First-principles data

rVV10 gives Ge5SnS5Te (P3m1) (-3.6% biaxial strain in (0001), no Poisson relaxation) (remark: without LO-TO splitting) a highest-frequency Γ mode without LO–TO splitting of 302 1/cm. r2SCAN meta-GGA predicts that MgLaCo2P2 (P-3m1) (remark: without LO-TO splitting) has a highest-frequency Γ mode without LO–TO splitting of 401 1/cm. MACE-MPA-0 (machine-learned potential) gives HgZn3SSe3 (P3m1) (remark: without LO-TO splitting) a highest-frequency Γ mode without LO–TO splitting of 292 1/cm. MACE-MPA-0 (machine-learned potential) gives CoPSe (Pmn21) (remark: without LO-TO splitting) a highest-frequency Γ mode without LO–TO splitting of 343 1/cm. DFT (PBEsol) predicts that RuMoSi4C6 (P3m1) (remark: without LO-TO splitting) has a highest-frequency Γ mode without LO–TO splitting of 813 1/cm. PET-OMat-S (machine-learned potential) predicts that Sn3Ge2 (Imm2) (remark: without LO-TO splitting) has a highest-frequency Γ mode without LO–TO splitting of 219 1/cm. r2SCAN meta-GGA predicts that GaB2P2Sb (P3m1) (pressurized to 20 GPa) (remark: without LO-TO splitting) has a highest-frequency Γ mode without LO–TO splitting of 839 1/cm. DFT (PBEsol) predicts that Nb4InB2P (P-6m2) (remark: without LO-TO splitting) has a highest-frequency Γ mode without LO–TO splitting of 640 1/cm. DFT (PBEsol) gives MgAl2GeN4 (I-42m) (remark: without LO-TO splitting) a highest-frequency Γ mode without LO–TO splitting of 715 1/cm. rVV10 predicts that 2H-CrS2 (shear strain of +5.4% between the [11-20] and [0001] directions) (remark: without LO-TO splitting) has a highest-frequency Γ mode without LO–TO splitting of 488 1/cm. r2SCAN meta-GGA predicts that CdHg4SeTe4 (R3m) ((11-20) biaxial strain, ε = +3%) (remark: without LO-TO splitting) has a highest-frequency Γ mode without LO–TO splitting of 166 1/cm. PET-OMAD-S (machine-learned potential) predicts that ScCuZnAl (F-43m) (remark: without LO-TO splitting) has a highest-frequency Γ mode without LO–TO splitting of 266 1/cm. DFT (PBEsol) predicts that NaNO2 (Imm2) (remark: without LO-TO splitting) has a highest-frequency Γ mode without LO–TO splitting of 1343 1/cm. In experiments on NaNO2 (Imm2), the highest zone-centre phonon is 1327 cm⁻¹ (powder, Raman). r2SCAN meta-GGA gives Cs3KRb2Au3F3 (Cm) (remark: without LO-TO splitting) a highest-frequency Γ mode without LO–TO splitting of 198 1/cm. MACE-MPA-0 (machine-learned potential) predicts that B2 CoZr (Pm-3m) (remark: not the ground state; without LO-TO splitting) has a highest-frequency Γ mode without LO–TO splitting of 129 1/cm. HSE06 hybrid DFT predicts that SrW2Si2C (P4/mmm) (remark: without LO-TO splitting) has a highest-frequency Γ mode without LO–TO splitting of 626 1/cm. HSE06 hybrid DFT predicts that Hf3TiRh4As4 (P-43m) (remark: without LO-TO splitting) has a highest-frequency Γ mode without LO–TO splitting of 262 1/cm. PET-OMat-S (machine-learned potential) predicts that Pt5Rh (P4/mmm) (remark: without LO-TO splitting) has a highest-frequency Γ mode without LO–TO splitting of 201 1/cm. PET-MAD-S 1.6 (machine-learned potential) gives In3Al2PAs4 (R3m) (remark: without LO-TO splitting) a highest-frequency Γ mode without LO–TO splitting of 373 1/cm. rVV10 predicts that H2Pb2SOI2 (Cm) (remark: without LO-TO splitting) has a highest-frequency Γ mode without LO–TO splitting of 3558 1/cm. DFT (PBEsol) predicts that IrGa2 (Immm) (remark: without LO-TO splitting) has a highest-frequency Γ mode without LO–TO splitting of 257 1/cm. HSE12s predicts that VNi2Ga (Fm-3m) (remark: without LO-TO splitting) has a highest-frequency Γ mode without LO–TO splitting of 245 1/cm. r2SCAN meta-GGA gives Al7P4As2Sb (R3m) (remark: without LO-TO splitting) a highest-frequency Γ mode without LO–TO splitting of 467 1/cm. r2SCAN meta-GGA predicts that wurtzite GaAs (P63mc) (+3% biaxial strain in the (11-20) plane, other dimensions held) (remark: without LO-TO splitting) has a highest-frequency Γ mode without LO–TO splitting of 252 1/cm. Measurements on GaAs (P63mc) find a highest zone-centre phonon of 267 cm⁻¹ (nanostructure, Raman scattering at room temperature).